First-principles data

Fe8 N7 [R-3m]
functional: r2SCAN
cell volume per atom: 11 Å³ per atom

CsPdMoF6 [Imma]
functional: r2SCAN+U
magnetization M: 0.1 μB/atom

Mo1 Nb1 O6 Sr2 [I4/m]
functional: r2SCAN+U
ρ: 5.83 g/cm^3
ΔE vs. competing phases: -55 meV per atom

Ag1 Co1 F3 [R-3]
functional: r2SCAN+U
remark: the magnetic order is undecided
largest local moment: 2.63 μB
magnetization: 0.50 T
lowest energy among non-FM spin configurations, referenced to FM: -0.2 meV per magnetic atom

Bi1 Cu1 Li1 O4 [Imma]
functional: r2SCAN
cell volume per atom: 12 Å³ per atom

MgNiO(OH)F [Pmmn]
functional: r2SCAN+U
magnetization M: 0.0 μB/atom

BaFe2S3 [Amm2]
functional: r2SCAN
cell volume per atom: 22 Å³ per atom
observed: BaFe2S3 (Cmcm): volume = 21.70 Å³/atom (diffraction)

Cl1 F2 V1 [C2/c]
functional: r2SCAN+U
ρ: 2.99 g/cm^3
ΔE vs. competing phases: 74 meV per atom

Ag2 Ba1 Sn1 Te4 [I222]
functional: r2SCAN
ρ: 5.87 g/cm^3
ΔE vs. competing phases: 3 meV per atom
crystal binding energy relative to isolated atoms: 3.17 eV atom⁻¹

PrAcN2 [Pna21], temperature: 1200
functional: PET-OMat corrected by r2SCAN, by heating in classical dynamics
temperature of the first symmetry change of the time-averaged structure in molecular dynamics with a DFT-corrected potential: 712 K

Co1 Na2 O6 Te1 [R3]
functional: r2SCAN+U
ΔEf: -1.4 eV atom⁻¹

F2 Zn1 [P-3m1]
functional: r2SCAN+U+rVV10
ρ: 4.86 g/cm^3
observed: F2 Zn1 (tetragonal, P42/mnm): density = 4.9 g/cm³

As3 Ce1 La2 [P-3m1]
functional: HSE06
largest local moment: 1.00 μB
magnetization: 0.07 T

LiCaAl(OH)6 [P1]
functional: r2SCAN+rVV10
ρ: 2.46 g/cm^3
ΔE vs. competing phases: 22 meV per atom
crystal binding energy relative to isolated atoms: 4.48 eV atom⁻¹

Os2 Si3 Ti2 W2 [Ima2]
functional: PBE
ΔEf: -0.6 eV atom⁻¹

Al1 Co1 La1 O6 Y1 [P2₁]
functional: r2SCAN+U
magnetization M: 0.0 μB/atom